First-principles data

HfW3O8 (C2/m)
functional: GGA-PBE
remark: without LO-TO splitting
ω_max(Γ): 705 cm-1

Sc2AlN3 (I4/mmm)
functional: DFT-LDA
remark: doubtful: the gap is so narrow that the bands may be crossed or inverted
calculated minimum direct band gap: 0.179 eV

ordered Hf0.75Ti0.25O2 (P4/mmm, #123)
functional: GGA-PBE
remark: doubtful
effective mass of electrons: 2.11 m₀

ordered SnS1.25Se0.75 (R3m, #160)
functional: GGA-PBEsol
calculated minimum direct band gap: 0.537 eV
measured: SnS1.25Se0.75 (alloy, P-3m1): optical gap = 1.71 eV (300 K, piezoreflectance)

ζ-Zn13Mn
functional: SevenNet-l3i5 (machine-learned potential)
cell volume per atom: 15 Å^3/atom

PtIrSi2 (P21/m, #11), -1.5% biaxial strain in the (001) plane
functional: GGA-PBE
N(E) within ~0.2 eV of EF: 0.133 states/eV per atom
energy difference ΔE with respect to the unstrained lattice: 7.818 meV atom⁻¹
direction-averaged in-plane stress σip (positive for tension): -5.677 GPa

Hf2CAl (Imm2)
functional: GGA-PBEsol
cell volume per atom: 15 Å^3/atom

Bi2Se (P-3m1, #164), +1% biaxial strain in the (10-10) plane
functional: PW91
remark: doubtful
N(E) within ~0.4 eV of EF: 0.467 states/eV per atom

Fe2OS (P-6m2), at 10 GPa
functional: GGA-PBEsol
net magnetic moment μ: 0.7 μB per atom

Ga2NSb (P3m1)
functional: r²SCAN
cell volume per atom: 19 Å^3/atom

In4SeS3 (Pm)
functional: PET-OMAD-S+D3(BJ) (machine-learned potential)
arithmetic mean of the Voigt and Reuss shear moduli: 20.82 GPa
modulus of elasticity (Hill average): 54.58 GPa
Poisson's ratio from the Hill-averaged bulk and shear moduli: 0.311
polycrystalline longitudinal sound velocity: 3.567 km/s
S-wave velocity of the polycrystalline material: 1.869 km/s
θD from the mean sound velocity: 221.8 K

Mg2Na2CS (P4mm, #99), +0.75% biaxial strain in the (001) plane
functional: HSE06@PBE
calculated band-gap energy: 1.3 eV

bismuth telluride (R-3m, #166), +0.8% biaxial strain in the (0001) plane
functional: PBE+D3(BJ)
calculated band-gap energy: 0.2 eV
measured: unstrained Bi2Te3 (tellurobismuthite, R-3m): band gap = 0.15 eV

Tm3Ni6Ga2 (Im-3m)
functional: GGA-PBE
enthalpy of formation: -0.6 eV/atom

ZnPb2H6 (I4/mmm, #139)
functional: GGA-PBEsol
D(EF): 0.151 states/eV per atom

MoW2Ta2 (Fmm2, #42), -1.6% uniaxial strain along [001]
functional: EAM (force field)
cell volume per atom: 16 Å^3/atom

B2 RuHf
functional: LAK
enthalpy of formation: -0.9 eV/atom
measured: formation enthalpy = -183.6 kJ/mol, or -0.9514 eV/atom (calorimetry)

SnNbBa2O6 (P4/mmm, #123)
functional: SevenNet-l3i5 (machine-learned potential)
remark: without LO-TO splitting
ω_max(Γ): 554 cm-1

Si2CGe (Pmn21, #31)
functional: PET-MAD-S 1.6 (machine-learned potential)
enthalpy of formation: 0.2 eV/atom

WNb4Ta3C4 (P3m1, #156)
functional: MACE-MPA-0 (machine-learned potential)
lowest optical phonon frequency at Γ (imaginary shown as negative): 39.99 cm-1

CrWCN (I-4m2, #119)
functional: GGA-PBEsol
cell volume per atom: 9 Å^3/atom

V2NbO6 (P-3m1, #164)
functional: GGA-PBE
calculated band-gap energy: 0.0 eV

Al3As2Sb (P3m1, #156), +0.75% uniaxial strain along [0001]
functional: HSE06@PBE
calculated band-gap energy: 1.3 eV

NiTaH (Cm, #8), on the lattice of TaVH
functional: DFT-LDA
N(E) within ~0.2 eV of EF: 0.660 states/eV per atom
average vF: 3.345 10⁵ m/s